DFT results

According to SCAN, a neutral O vacancy (site 1 of 4) in LaYH2O4 (space group Pm) (32-atom cell, from the pure elements) (remark: doubtful: it includes the strain energy of another functional's geometry) has a formation energy of 7.2 eV.
According to HSE06@PBE, the (11-20) surface of Ga2AlN3 (space group P3m1) (6.3 Å film) has an ionization energy of 6.7 eV.
At the PBE level, Ge substituting for N in wurtzite AlN (space group P63mc) (under +2.4% of biaxial strain in the (0001) plane, 1 in 24) shows a net spin moment of the cell of 1 μB and a largest spin moment on one atom of 0.279 μB.
According to PBEsol, the lanthanum copper oxysulfide (100) surface (space group #129) (3.9 Å thick) has a surface energy of 0.8 J/m².
At the Tersoff (force field) level, SiGe3 (space group #115) shows a shear modulus (Hill average) of 57.42 GPa, a Young's modulus (Hill average) of 139.3 GPa, an energy of mixing from Ge and Si in the Fd-3m structure of 6.123 meV/atom, a Poisson's ratio (Hill average) of 0.213, a longitudinal speed of sound in a polycrystal of 5.816 km/s and a transverse speed of sound in a polycrystal of 3.512 km/s.
According to PBE, the La_Ca defect in CaFCl (space group #194) (1 out of 8) (remark: doubtful: the moment doesn't fit the electron count, so bands are partly filled on this k-mesh) has a net spin moment of the cell of 0.778 μB and a largest spin moment on one atom of 0.261 μB.
At the PBEsol level, anti-Ruddlesden-Popper Ca4P2O shows a calculated smallest direct gap of 1.406 eV.
At the HSE06 level, the neutral P_Ga defect (site 1 of 6) in Ga3PSb2 (space group #156) (periodic cell with 36 atoms) (remark: doubtful: the step to a band edge, which was taken from another method's bands, may not hold here) shows a calculated gap between filled and empty levels of 0.000 eV.
At the r2SCAN level, the Ni2Cu5 (100) surface (space group #12) (8.2 Å thick) shows a density of states within about 0.2 eV of the Fermi level of 0.628 states/eV per atom.
According to PET-OMat-S (machine-learned potential), WMoSi4 (space group P21/m) (remark: without LO-TO splitting) has a highest zone-center phonon of 428 cm⁻¹.
According to r2SCAN, the Hf_Zr defect (site 1 of 2) in Zr3WRu2Si3 (space group #38) (16.7% Hf doping) has a density of states within about 0.4 eV of the Fermi level of 0.340 states/eV per atom.
At the PBEsol level, the (010) surface of HfTiSi2 (space group Pmc21) (5.1 Å film) shows a surface energy of 2.6 J/m².
According to PBE, the (111) surface of Al (space group Fm-3m) (11.6 Å film) has a density of states within about 0.2 eV of the Fermi level of 0.428 states/eV per atom.
At the PBE level, the H_O defect (site 2 of 3) in GeSi2O6 (space group #5) (16.7% H doping) shows a net spin moment of the cell of 1 μB and a largest spin moment on one atom of 0.330 μB.
According to r2SCAN+rVV10, Li2NbBiO6 (space group R3) has an electron effective mass of 0.68 electron masses.
At the LDA level, the Cu_Ni defect in tetragonal nickel(II) chromite (1 out of 4) (remark: doubtful: it includes the strain energy of another functional's geometry) shows a substitution energy of -0.2 eV.
At the optB88-vdW level, the niobium monophosphide (110) surface (space group #109) (10.5 Å thick) shows a work function of 4.1 eV.
At the PET-OMat-S+D3(BJ) (machine-learned potential) level, InGa3Se4 (space group #8) (remark: without LO-TO splitting) shows a highest zone-center phonon of 285 cm⁻¹.
According to PET-OMat-S (machine-learned potential), Sc2GaAl2N5 (space group #44) has a shear modulus (Hill average) of 70.67 GPa, a Young's modulus (Hill average) of 184.5 GPa, a highest zone-centre vibration of the computed cell of 705.4 cm⁻¹, a Poisson's ratio (Hill average) of 0.305, a longitudinal speed of sound in a polycrystal of 8.143 km/s and a transverse speed of sound in a polycrystal of 4.311 km/s.
According to PBEsol, Li4PCl (space group #166) has a formation energy of -1.0 eV per atom.
In experiments on SrTiO3 (I4/mcm), the band gap is 3.22 eV (perovskite, single crystal, 8 K, photoluminescence). At the PBEsol level, tetragonal strontium titanium oxide shows a calculated widest gap near the Fermi level of 1.920 eV and a calculated gap between filled and empty levels of 1.920 eV.
According to r2SCAN, a (001) film of germanium oxide (ca. 9 Å thick) has an electron affinity of 6.1 eV.
According to LDA, the B3N2P (100) surface (space group #44) (4.1 Å thick) has a mean distance to the nearest neighbour of 1.573 Å, a distance between the film's outermost nuclei of 3.502 Å and a shortest distance between two atoms of 1.460 Å.
According to PBE0@PBE, the PbCdSSe (11-20) surface (space group #160) (6.3 Å thick) has an electron affinity of 3.2 eV.
According to r2SCAN+rVV10, the neutral v_Ga defect in ScGaAlN3 (space group #156) (periodic cell with 24 atoms) (remark: doubtful: the moment doesn't fit the electron count, so bands are partly filled on this k-mesh) has a net spin moment of the cell of 2.462 μB and a largest spin moment on one atom of 0.270 μB.
According to PBEsol, the ZrMoN2 (11-20) surface (space group #187) (4.4 Å thick) has a mean distance to the nearest neighbour of 2.083 Å, a distance between the film's outermost nuclei of 3.006 Å and a shortest distance between two atoms of 2.003 Å.
At the WC level, the neutral Mo_As defect (next to 2 Hf and 4 Mo) in HfMoAs2 (space group #44) (36-site supercell, all Δμ = 0 relative to the elemental phases) (remark: doubtful: it includes the strain energy of another functional's geometry) shows a formation energy of 3.1 eV.
In the lab, bulk ZnGeN2 (beta-NaFeO2-type orthorhombic, Pna21) shows a band gap of 3.4 eV (powder, UV-vis diffuse reflectance). At the PBE level, the orthorhombic zinc germanium dinitride (100) surface (10.9 Å thick) shows a calculated band gap of 1.2 eV.
At the PBEsol level, the Bi_Ge defect in W2GeSi3 (space group #38) (16.7% Bi doping) shows a density of states within about 0.4 eV of the Fermi level of 0.184 states/eV per atom.
At the PBE level, LaY3Al4O12 (space group #229) shows a calculated band gap of 3.0 eV.
At the mBJ level, the neutral v_Al defect in ScInAlN3 (space group #156) (periodic cell with 24 atoms) shows a net spin moment of the cell of 3 μB and a largest spin moment on one atom of 0.456 μB.
At the PBE level, the tripotassium phosphide (0001) surface (space group #194) (15.2 Å thick) shows a mean distance to the nearest neighbour of 3.351 Å, a distance between the film's outermost nuclei of 13.64 Å and a shortest distance between two atoms of 3.313 Å.